Calculated properties

When In4NAs3 (R3m) (+2.4% (10-10) biaxial strain) is calculated with LDA, the volume is 25 Å³/atom. We ran PBE on ZrAgZnC2 (I-4m2) (-2.4% (001) biaxial strain) and found that its volume is 19 Å³/atom. We ran PBEsol on Cu4PdNiSn2 (Pmm2) (-1% biaxial strain in the (001) plane) and found that its volume is 14 Å³/atom. We ran PBE on Al2B3N3P2 (Cm) (at p = 10 GPa) and found that its volume is 10 Å³/atom. Experimentally, NbN (Fm-3m) has a volume of 10.47 Å³/atom (diffraction). We ran PET-OMat-S (machine-learned potential) on zinc-blende niobium nitride and found that its volume is 14 Å³/atom. When Hf2NbTa2C5 (Imm2) is calculated with PBE, the volume is 12 Å³/atom. When ordered W0.25Mo0.75S2 (Pmm2) is calculated with rev-vdW-DF2, the volume is 18 Å³/atom. We ran PET-OMAD-S (machine-learned potential) on ordered Hf0.5Zr0.5N (P-6m2) (uniaxially strained by -0.75% along [1-100]) and found that its volume is 11 Å³/atom.